DFT results

monoclinic Rb<sub>3</sub>PuF<sub>6</sub> in C2 was studied in DFT-r2SCAN, where its plutonium site moment equals 4.36 μ_B.

Within DFT-r2SCAN, cubic TiV<sub>2</sub>W in Fm-3m is found to have a titanium site moment of 0.66 μ_B, a vanadium site moment of 1.05 μ_B and a tungsten site moment of -0.43 μ_B.

Within DFT-r2SCAN, tetragonal TiFe<sub>2</sub>Ni<sub>9</sub> in P4/mmm is found to have a titanium site moment of -0.13 μ_B and an iron site moment of 3.25 μ_B.

Within r2SCAN+U, Li4CeCu3F12 in Im-3 is found to have a cerium site moment of 0.96 μ_B and a copper site moment of 0.55 μ_B.

Within DFT-r2SCAN, tetragonal TiFePd<sub>14</sub> in P4/mmm is found to have a titanium site moment of -0.20 μ_B and an iron site moment of 3.58 μ_B.

tetragonal La<sub>2</sub>MnAu<sub>3</sub>Ge<sub>4</sub> in P-4m2 was studied in DFT-r2SCAN, where its lanthanum site moment equals 0.04 μ_B and its manganese site moment equals 3.97 μ_B.

tetragonal Rh<sub>2</sub>VAl in I4/mmm was studied in DFT-r2SCAN, where its vanadium site moment equals 0.98 μ_B.

Within DFT-r2SCAN, cubic Ni<sub>5</sub>CoS<sub>8</sub> in F-43m is found to have a cobalt site moment of 1.81 μ_B.

In experiments on UBi (Fm-3m), the ordered moment is 3 μB (for U). Within r2SCAN+rVV10, B2 UBi is found to have a uranium site moment of 2.79 μ_B and a bismuth site moment of -0.23 μ_B.

Within r2SCAN+U, Cu3GeBr2F6 in C2/m is found to have a bromine site moment of 0.06 μ_B.

Within DFT-r2SCAN, monoclinic Ti<sub>3</sub>Cu<sub>2</sub>Zn in P2/m is found to have a copper site moment of 0.07 μ_B.

Within DFT-r2SCAN, Ba3Ac2PuN6 in C2/m is found to have a plutonium site moment of 2.34 μ_B.

Within DFT-r2SCAN, VFeGa in I4mm is found to have a vanadium site moment of -1.11 μ_B and an iron site moment of 2.08 μ_B.

Within r2SCAN+rVV10, URb₅S₆ in C2/m, No. 12 is found to have a uranium site moment of -0.20 μ_B.

Within r2SCAN+U, cubic LaCu<sub>3</sub>Ni<sub>4</sub>O<sub>12</sub> in Im-3 is found to have a copper site moment of 0.11 μ_B, a nickel site moment of 1.16 μ_B and an oxygen site moment of -0.09 μ_B.

monoclinic RbBa<sub>2</sub>PuO<sub>6</sub> in P2<sub>1</sub>/c was studied in r2SCAN+U, where its plutonium site moment equals 1.25 μ_B.

monoclinic Ba<sub>3</sub>Ce<sub>2</sub>NpN<sub>6</sub> in C2/m was studied in DFT-r2SCAN, where its cerium site moment equals 0.42 μ_B and its neptunium site moment equals 1.23 μ_B.

rhombohedral KNpS<sub>2</sub> in R-3m was studied in r2SCAN+rVV10, where its neptunium site moment equals 3.67 μ_B and its sulfur site moment equals -0.03 μ_B.

Within DFT-r2SCAN, monoclinic Fe<sub>3</sub>Zn in P2/m is found to have a zinc site moment of -0.08 μ_B.

Within r2SCAN+U, rhombohedral CaMn<sub>2</sub>PuO<sub>6</sub> in R3 is found to have a plutonium site moment of 3.90 μ_B.

Within r2SCAN+U, Cs<sub>2</sub>Mn(SeO<sub>4</sub>)<sub>2</sub>·6H<sub>2</sub>O Tutton's salt is found to have a manganese site moment of 4.29 μ_B.

Within DFT-r2SCAN, tetragonal CoNi<sub>12</sub>Al<sub>3</sub> in P4/mmm is found to have a cobalt site moment of 2.10 μ_B.

orthorhombic Ra<sub>2</sub>AgF<sub>6</sub> in Cmce was studied in DFT-r2SCAN, where its silver site moment equals 0.56 μ_B.

Within r2SCAN+U, Tl2CuMnCl6 in I4/m is found to have a copper site moment of -0.50 μ_B and a manganese site moment of 4.33 μ_B.